{"compound": "palladium nickel telluride (PdNiTe)", "space_group": "Pnma, #62", "system": "(010) face, 7.5 Å film", "method": "TM", "remark": "doubtful: it includes the strain energy of another functional's geometry", "surface energy [J/m²]": 1.2}
{"compound": "titanium nickel silicide (Ti3Ni2Si4)", "space_group": "C2/m, #12", "system": "Fe substituting for Ni (FeNi), 1 in 8", "method": "DFT (r2SCAN)", "density of states within about 0.4 eV of the Fermi level [states/eV per atom]": 0.533}
{"compound": "Fe3Ni4", "space_group": "Immm", "system": "(001) surface, 8.7 Å film", "method": "PBEsol+DMFT", "largest lasting moment of a d shell in the paramagnet [μB]": 2.378, "largest instantaneous moment of a d shell [μB]": 2.652}
{"compound": "L12 FePd3", "space_group": "Pm-3m", "system": "Ni substituting for Fe, 1 in 8", "method": "hybrid DFT (HSE06)", "density of states within about 0.4 eV of the Fermi level [states/eV per atom]": 0.440, "spin polarisation near the Fermi level [%]": -38.41, "net spin moment of the cell [μB]": 34.54, "largest spin moment on one atom [μB]": 3.813}
{"compound": "intermetallic TaNi", "space_group": "P4/nmm, #129", "system": "Mo substituting for Ta (MoTa), 1 in 16", "method": "hybrid DFT (HSE06)", "substitution energy [eV]": 1.0}
{"compound": "Sc5CN4", "space_group": "I4/m", "system": "neutral Sc vacancy (next to 2 C and 4 N), 30-atom cell, from the pure elements", "method": "TM", "remark": "doubtful: it includes the strain energy of another functional's geometry", "formation energy [eV]": 8.8}
{"compound": "Ru2Co5", "space_group": "R-3m", "system": "(10-11) surface, 11.0 Å film", "method": "AM05", "remark": "doubtful: it includes the strain energy of another functional's geometry", "surface energy [J/m²]": 2.9}
{"compound": "Ag2Ga2S3O", "space_group": "C2", "method": "optPBE-vdW", "remark": "doubtful", "hole mass (harmonic mean over directions) [m_e]": 0.389}
{"compound": "calcium lanthanum aluminum nitride (Ca2LaAlN)", "space_group": "P2/m, #10", "system": "Zn substituting for Al (ZnAl), 1 in 6", "method": "DFT (r2SCAN)", "lattice constant a [Å]": 4.935, "lattice constant b [Å]": 4.933, "lattice constant c [Å]": 5.027, "mean distance from the doped site to its 12 nearest neighbours [Å]": 3.548, "change in volume per atom [%]": -0.148}
{"compound": "YHOSe(010) slab", "space_group": "P21/m, #11", "system": "11.8 Å film", "method": "HISS", "remark": "doubtful: it includes the strain energy of another functional's geometry", "surface energy [J/m²]": 0.7}
{"compound": "NiAgCu2In2", "space_group": "P3m1", "system": "Au substituting for Ag, 1 in 6", "method": "DFT (PBEsol)", "density of states within about 0.4 eV of the Fermi level [states/eV per atom]": 0.343}
{"compound": "Ag3P11", "space_group": "Cm", "system": "Pb substituting for P (site 5 of 7), 1 in 22", "method": "MACE-MPA-0 (machine-learned potential)", "substitution energy [eV]": 0.7}
{"compound": "intermetallic Zr2MoFe3", "space_group": "R-3m, #166", "system": "Ti substituting for Zr (TiZr), 1 in 12", "method": "DFT (PBEsol)", "remark": "doubtful: it relaxed to a cell whose proportions differ from the given one's by over 8%", "density of states within about 0.4 eV of the Fermi level [states/eV per atom]": 1.019, "net spin moment of the cell [μB]": 0.006, "largest spin moment on one atom [μB]": 1.144}
{"compound": "magnesium vanadium oxide (MgVO3)", "space_group": "Cmcm, #63", "system": "Se substituting for O (Se(O)) (2-fold site), 1 in 18", "method": "hybrid DFT (HSE06)", "lattice constant a [Å]": 5.251, "lattice constant b [Å]": 10.41, "lattice constant c [Å]": 5.202, "mean distance from the doped site to its nearest neighbour [Å]": 2.187, "change in volume per atom [%]": 2.861}
{"compound": "wurtzite BP", "space_group": "P63mc", "expt.": "BP (F-43m): volume 11.77 Å³/atom (diffraction)", "method": "DFT (r2SCAN)", "volume [Å³ per atom]": 12}
{"compound": "yttrium iron fluoride (YFeF6)", "space_group": "Fm-3m, #225", "method": "DFT (r2SCAN)", "magnetic moment [μB per atom]": 0.6}